{"formula": "Ta2V3W", "sg": "R-3m, no. 166", "xc": "HSE06", "formation energy [eV per atom]": -0.23}
{"formula": "β-mercury sulfide", "sg": "F-43m, no. 216", "case": "(001) in-plane biaxial strain of +1.5%", "xc": "HSE06", "remark": "doubtful: the k-mesh, or the interpolation on it, may be too coarse", "volume [Å³ per atom]": 26.3, "observed": "unstrained HgS (F-43m): volume 25.05 Å³/atom (diffraction)"}
{"formula": "TiZr3SSe7", "sg": "P3m1", "case": "+1.2% biaxial strain in the (0001) plane", "xc": "HSE06+D3", "strain normal to the (0001) plane [%]": -0.453}
{"formula": "HfRhGe", "sg": "Pnma, no. 62", "xc": "r2SCAN+rVV10", "volume [Å³ per atom]": 16.2}
{"formula": "CoPd2NiSi4", "sg": "Pm, no. 6", "xc": "r2SCAN", "lattice constant a [Å]": 7.984, "lattice constant b [Å]": 3.325, "lattice constant c [Å]": 8.023, "density [g/cm³]": 6.936, "mean distance to the nearest neighbour [Å]": 2.322, "β of the conventional cell [°]": 95.41}
{"formula": "TaTiCo4Mo2", "sg": "P-4m2, no. 115", "xc": "PET-OMat-S (machine-learned potential)", "shear modulus (Hill average) [GPa]": 58.55, "Young's modulus (Hill average) [GPa]": 159.2, "elastic constant C11 [GPa]": 282.4, "elastic constant C12 [GPa]": 116.0, "elastic constant C13 [GPa]": 166.6, "elastic constant C33 [GPa]": 239.0}
{"formula": "Nb4Se3S5", "sg": "Cm", "case": "Cm order with 50% unlike pairs", "xc": "rev-vdW-DF2", "remark": "doubtful: it includes the strain energy of another functional's geometry", "energy relative to the Cm order with 58% unlike pairs [meV/atom]": 1.997}
{"formula": "Fe7Ni2", "sg": "P-3m1, no. 164", "xc": "r2SCAN", "formation energy [eV per atom]": -0.04}
{"formula": "CuCr5Se8", "sg": "F-43m, no. 216", "case": "(001) in-plane biaxial strain of +1.2%", "xc": "MACE-MPA-0 (machine-learned potential)", "volume [Å³ per atom]": 21.2}
{"formula": "RbNaPb2P2", "sg": "P3m1", "xc": "PET-OMat-S (machine-learned potential)", "formation energy [eV per atom]": -0.24}
{"formula": "C2H12Ga2N2", "sg": "P21/c, no. 14", "case": "pressure: 4 GPa", "xc": "r2SCAN+D3(BJ)", "volume [Å³ per atom]": 7.7}
{"formula": "Ga3AuO6", "sg": "P-1", "xc": "MACE-MPA-0 (machine-learned potential)", "bulk modulus [GPa]": 137}
{"formula": "RbGaHf2O6", "sg": "P4/mmm", "case": "+3% biaxial strain in the (110) plane", "xc": "HSE06@PBE", "calculated band gap [eV]": 3.12}
{"formula": "Hf2Si (dihafnium silicide)", "sg": "I4/mcm, no. 140", "xc": "PBEsol", "volume [Å³ per atom]": 18.2}
{"formula": "Ca5Ga4Ge", "sg": "P4/mmm", "case": "on the lattice of Ca5Ga4Sn", "xc": "r2SCAN+rVV10", "density of states within about 0.2 eV of the Fermi level [states/eV per atom]": 0.419}
{"formula": "KBe4As3", "sg": "P4/mmm, no. 123", "xc": "PBEsol", "volume [Å³ per atom]": 17.1}
{"formula": "BaCu2Si", "sg": "P63/mmc, no. 194", "xc": "PET-OMAD-S (machine-learned potential)", "volume [Å³ per atom]": 20.8}
{"formula": "C6H7BrO3", "sg": "P1", "xc": "r2SCAN", "remark": "doubtful", "mean electron effective mass [electron masses]": 2.08}
{"formula": "In4AlAsSb4", "sg": "R3m, no. 160", "case": "-1.5% equibiaxial strain in (0001), other strain components zero", "xc": "PBEsol", "energy relative to the unstrained cell [meV/atom]": 5.316, "mean in-plane stress, positive in tension [GPa]": -1.813}
{"formula": "BaPtTeS6", "sg": "P-31m, no. 162", "xc": "r2SCAN", "density of states within about 0.4 eV of the Fermi level [states/eV per atom]": 0.626, "energy relative to the P312 order [meV/atom]": 98.33}
{"formula": "AuAg2In4", "sg": "C2/m", "xc": "PBEsol", "volume [Å³ per atom]": 21.8}
{"formula": "Ba2CdN2", "sg": "I4/mmm, no. 139", "case": "keeping the Ba2ZnN2 lattice", "xc": "r2SCAN", "mean distance to the nearest neighbour [Å]": 2.184, "mean distance from the Cd site to its 2 nearest neighbours [Å]": 2.007}
{"formula": "Pb2Hg2STe3", "sg": "P3m1, no. 156", "xc": "HSE06", "mean electron effective mass [electron masses]": 0.18}
{"formula": "SnSi6CGe6", "sg": "Cm, no. 8", "xc": "GFN1-xTB (tight binding)", "density of states within about 0.4 eV of the Fermi level [states/eV per atom]": 0.098}